DFT results

Compound, Space group, Case, Theory, Remark, Volume [Å³/atom], measured
PtTa4C4Sn, "P3m1, No. 156", pressurized to 3 GPa, PBEsol, -, 15.3, -
La2LuAlO6, P-6m2, -, PBE, -, 15.1, -
Ga4PAs2Sb, "R3m, No. 160", +2% biaxial strain parallel to (0001), GFN1-xTB (tight binding), -, 25.5, -
CuPt-type PtAg, -, -, r2SCAN, -, 16.1, -
NaLiY2S4, "P-1, No. 2", C2/m-ordered, PBEsol, doubtful: it relaxed to a cell whose proportions differ from the given one's by over 8%, 20.9, -
Ti3Ir3GeSi2, "P-6, No. 174", -1% biaxial strain parallel to (0001), PET-OMAD-S (machine-learned potential), -, 14.3, -
beta-Y2Si2O7, C2/m, +1.5% biaxial strain in the (001) plane, PET-MAD-S 1.6+D3(BJ) (machine-learned potential), -, 13.1, "unstrained Y2Si2O7 (C2/m): volume 12.91 Å³/atom (100 K, diffraction)"
scandium(III) oxide, "R3m, No. 160", -, r2SCAN+rVV10, -, 12.2, Sc2O3 (Ia-3): volume 11.96 Å³/atom (diffraction)
NaBeSb, "P63/mmc, No. 194", -2.4% biaxial strain parallel to (0001), SevenNet-0+D3(BJ) (machine-learned potential), -, 21.5, unstrained NaBeSb (P63/mmc): volume 23.10 Å³/atom (diffraction)
chalcopyrite magnesium silicon nitride, "I-42d, No. 122", [001] axis strained uniaxially by +1%, revPBE, -, 11.1, -
TaMoCN, P3m1, -, PET-OMat-S (machine-learned potential), -, 10.8, -
ordered Hf0.5Ti0.5Si, "P21/m, No. 11", [100] axis strained uniaxially by -0.8%, PET-OMAD-S (machine-learned potential), -, 15.6, -